Simulation summary

At the rev-vdW-DF2 level, a nanosheet of GeSe shows a calculated bandgap of 0.99 eV.
According to GW (G0W0@LDA), zinc-blende CdS has a calculated bandgap of 2.01 eV. Experiment gives it a band gap of 2.42 eV (sphalerite, 298 K).
According to PBEsol+D3(BJ), Sr3CdF8 (Pm-3m) has a calculated bandgap of 4.59 eV.
At the HSE06@PBE level, 2H-MoTe2 (P63/mmc) shows a calculated bandgap of 1.13 eV. In experiments on it, the band gap is 0.88 eV (2H, 300 K, infrared measurement at ambient conditions).
According to PBE, In3GaP4 (P-43m) has a calculated bandgap of 0.67 eV. In experiments on In0.75Ga0.25P (P63mc), the band gap is 1.6 eV (nanostructure, 10 K, photoluminescence assigned to band-to-band emission).
At the HSE06@PBE level, WMo3Te8 (Pmm2) (+2% uniaxial strain along [001]) shows a calculated bandgap of 1.07 eV.
At the r2SCAN+rVV10 level, defect chalcopyrite CdAl2Te4 (I-4) (-1.5% biaxial strain in the (001) plane) shows a calculated bandgap of 1.88 eV.
According to GW (G0W0@PBE), wurtzite ZnS (P63mc) has a calculated bandgap of 3.41 eV. Measurements on ZnS (P63mc) find a band gap of 3.91 eV (2H, 2 K, gap at Gamma).
At the r2SCAN+rVV10 level, RuIn3 (P42/mnm) ((001)-plane biaxial strain: +3.6%) shows a calculated bandgap of 0.15 eV.
According to PBE, Pb2HfTiO6 (P4mm) ((110)-plane biaxial strain: +0.8%) has a calculated bandgap of 2.45 eV.
According to PBE, chalcopyrite ZnSiAs2 ((100)-plane biaxial strain: -1%) has a calculated bandgap of 1.08 eV. Measurements on unstrained ZnSiAs2 (chalcopyrite, I-42d) find a band gap of 1.7 eV (300 K, direct).
At the PBE0@PBE level, Ca2YTaF12 (C222) shows a calculated bandgap of 7.89 eV.